Q: What does r²SCAN+rVV10 give for KPdHCl6 (P-1)?
A: The average volume per atom is 22.6 Å^3/atom.

Task: estimate the r²SCAN+rVV10 result for Cs₁₁RbO₃ (#31).
Answer: average volume per atom 69.2 Å^3/atom

Task: estimate the r2SCAN meta-GGA result for ScNi₂Sn₃ (#139).
Answer: average volume per atom 19.9 Å^3/atom

Q: What does r2SCAN meta-GGA give for Y₃ScAu₄ (#123)?
A: The average volume per atom is 22.1 Å^3/atom.

Q: What does r2SCAN meta-GGA give for CaCdP₂O₇ (#2)?
A: The average volume per atom is 12.2 Å^3/atom.

Task: estimate the r2SCAN meta-GGA result for Zr₄TiZn₃ (#123).
Answer: average volume per atom 19.0 Å^3/atom

Q: What does r²SCAN+rVV10 give for C₁₈H₂₀N₄O₆ (#2)?
A: The average volume per atom is 8.8 Å^3/atom.
In experiments on it, the volume is 9.21 Å³/atom (100 K, diffraction).

Q: What does r2SCAN meta-GGA give for Na₃Al(PO₄)₂ (#12)?
A: The average volume per atom is 10.8 Å^3/atom.

Q: What does r²SCAN+rVV10 give for CaAs₄ (#92)?
A: The average volume per atom is 26.8 Å^3/atom.

Q: What does r2SCAN meta-GGA give for CsNa₂CuO₂ (#139)?
A: The average volume per atom is 17.6 Å^3/atom.

Q: What does r²SCAN+rVV10 give for KLa4Te5 (Immm)?
A: The average volume per atom is 34.8 Å^3/atom.

Q: What does r²SCAN+U give for TiV₂O₆ (#12)?
A: The average volume per atom is 12.6 Å^3/atom.

Q: What does r2SCAN meta-GGA give for Mg₂C₃ (#12)?
A: The average volume per atom is 10.8 Å^3/atom.

Q: What does r2SCAN meta-GGA give for Ni₂TeSe (#38)?
A: The average volume per atom is 17.9 Å^3/atom.

Q: What does r2SCAN meta-GGA give for BaRhSnGe (#129)?
A: The average volume per atom is 27.1 Å^3/atom.

Q: What does r2SCAN meta-GGA give for LiNpMo2O8 (C2)?
A: The average volume per atom is 13.0 Å^3/atom.